Simulation summary

Q: What does DFT-LDA give for the (110) surface of TiRhCoZn [F-43m] (10.4 Å film)?
A: The work function φ is 4.8 eV.

Task: estimate the GGA-PBEsol result for Ga substituting for Sn in YRh2Sn [I4/mmm] (1 in 8).
Answer: average DOS within approximately ±0.4 eV of the Fermi level 0.401 states/eV per atom

Task: estimate the r2SCAN+rVV10+SOC result for Ir incorporated on the Ru sublattice in tetragonal WRuNi<sub>2</sub> [P4/mmm, no. 123] (1 out of 8).
Answer: average DOS within approximately ±0.4 eV of the Fermi level 0.725 states/eV per atom

Q: What does DFT-LDA give for Mn substituting for V (site 1 of 4) in HfNbV2C4 [R3m] (25% Mn)?
A: The average DOS within approximately ±0.4 eV of the Fermi level is 0.433 states/eV per atom, the DOS spin polarization near E<sub>F</sub> is -4.33 % and the maximum spin magnetic moment on a single atom is 1.974 μB.

Q: What does SevenNet-0 (machine-learned potential) give for hexagonal PdNi<sub>5</sub>(10-10) [P-62m, no. 189] (slab thickness = 15.1 Å)?
A: The surface energy γ is 2.0 J/m2.

Q: What does HSE give for tetragonal SrCu<sub>2</sub>As<sub>2</sub>(1 0 0) [P4/nmm, no. 129] (slab thickness = 4.2 Å) (remark: doubtful)?
A: The work function φ is 4.0 eV.

Task: estimate the r²SCAN result for a neutral vacancy on the P sublattice (site 3 of 4) in orthorhombic InGa<sub>7</sub>P<sub>8</sub> [Amm2, no. 38] (periodic cell with 32 atoms).
Answer: calculated widest DOS gap near the Fermi level E<sub>F</sub> 0.458 eV and calculated energy gap between occupied and unoccupied states 0.000 eV

Task: estimate the GGA-PBEsol result for a film with its surfaces parallel to the (100) planes of CaBi<sub>2</sub>F<sub>8</sub> (slab thickness of about 8 Å, indexed in the ordered cell, F atoms nearest the surface replaced with Cl).
Answer: calculated VBM–CBM gap 0.6 eV

Task: estimate the HSE result for trigonal NiAgCu<sub>2</sub>Al<sub>6</sub>(11-20) [P3m1, no. 156] (slab thickness = 8.3 Å).
Answer: average DOS within approximately ±0.2 eV of the Fermi level 0.192 states/eV per atom

Task: estimate the GGA-PBEsol result for tetragonal In<sub>4</sub>AlAs<sub>5</sub> [I-4, no. 82].
Answer: average volume per atom 27 A^3/atom

Task: estimate the rVV10 result for hexagonal InSn(11-20) [P-6m2, no. 187] (slab thickness = 14.6 Å).
Answer: average DOS within approximately ±0.2 eV of the Fermi level 0.540 states/eV per atom

Q: What does PBEsol+DMFT give for a neutral vacancy on the Mn sublattice (site 1 of 2) in orthorhombic Cs<sub>2</sub>Mn<sub>3</sub>Se<sub>4</sub> [Ibam, no. 72] (periodic cell with 36 atoms) (remark: not the ground state)?
A: The largest lasting magnetic moment of any d shell in the paramagnetic regime is 4.776 μB and the highest instantaneous on-site magnetic moment of the d electrons is 4.800 μB.

Q: What does GGA-PBEsol give for tetragonal BaMnFeAs<sub>2</sub>(1 0 0) [I-4m2, no. 119] (slab thickness = 3.9 Å)?
A: The surface energy γ is 1.1 J/m2.

Task: estimate the r²SCAN result for tetragonal Mg<sub>2</sub>Au<sub>3</sub>Bi(1 0 1) [P4/mmm, no. 123] (slab thickness = 12.7 Å).
Answer: average nearest-neighbour interatomic distance 2.798 angstrom, height difference between the highest and lowest nuclei in the film 11.23 angstrom and smallest interatomic separation 2.675 angstrom

Q: What does OFR2 give for orthorhombic CuInS<sub>2</sub> [Pna2<sub>1</sub>, no. 33] (remark: doubtful: it includes the strain energy of another functional's geometry)?
A: The E<sub>form</sub> is -0.6 eV per atom.
Measurements on CuInS2 (I-42d) find a formation enthalpy of -221.7 kJ/mol, or -0.5744 eV/atom.

Task: estimate the vdW-DF3-opt1 result for a neutral vacancy on the Ti sublattice (8-fold site) in tetragonal Ti<sub>3</sub>MnPd<sub>4</sub> [P4/mmm, no. 123] (periodic cell with 32 atoms).
Answer: average DOS within approximately ±0.4 eV of the Fermi level 0.673 states/eV per atom

Q: What does GGA-PBEsol give for a neutral vacancy on the Se sublattice (site 1 of 5) in a sheet of TiSn<sub>4</sub>S<sub>5</sub>Se<sub>5</sub> (periodic cell with 30 atoms) (remark: doubtful: it relaxed to a cell whose proportions differ from the given one's by over 8%)?
A: The CBM depth below vacuum is 5.3 eV.

Q: What does PET-MAD-S 1.6 (machine-learned potential) give for Mg incorporated on the Sn sublattice (next to 3 Ge and 1 Si) in trigonal Si<sub>2</sub>GeSn [P3m1, no. 156] (1 out of 12)?
A: The ΔE<sub>sub</sub> is 0.9 eV.

Task: estimate the HSE result for the (110) surface of Rh2ZnGe [P4/mmm] (4.2 Å film) (remark: doubtful: it includes the strain energy of another functional's geometry).
Answer: surface energy γ 1.5 J/m2

Q: What does r²SCAN give for YLu5Al2N2 [I4/mmm]?
A: The reflectivity R(λ = 589 nm) is 53.69 %, the real refractive index (589 nm) is 3.863, the absorption index k at 589 nm is 3.118, the real refractive index (193 nm) is 1.275 and the absorption index k at 193 nm is 1.585.

Task: estimate the GGA-PBEsol result for stannite Cu<sub>2</sub>CdSnSe<sub>4</sub>.
Answer: calculated widest DOS gap near the Fermi level E<sub>F</sub> 0.440 eV and calculated energy gap between occupied and unoccupied states 0.000 eV
Experimentally, it has a band gap of 0.89 eV (tetragonal).

Q: What does PET-OMat-S (machine-learned potential) give for La substituting for Y in Y2Si2O7 [P21/m] (1 in 8)?
A: The ΔE<sub>sub</sub> is 0.2 eV.

Task: estimate the EAM (force field) result for rhombohedral Ti<sub>3</sub>CuAg<sub>2</sub>Al<sub>9</sub> [R3, no. 146].
Answer: frequency of the highest optical mode at Γ in the computed cell 289.7 1/cm and alloy formation enthalpy from the P3m1 parent compounds TiCuAl<sub>3</sub> and TiAgAl<sub>3</sub> 9.653 meV/atom

Task: estimate the r2SCAN+D3(BJ) result for a sheet of 2H-MoSSe [P63mc] (1 layer).
Answer: average nearest-neighbour interatomic distance 2.447 angstrom, out-of-plane distance between the outermost atoms 3.214 angstrom and lattice constant a 3.237 angstrom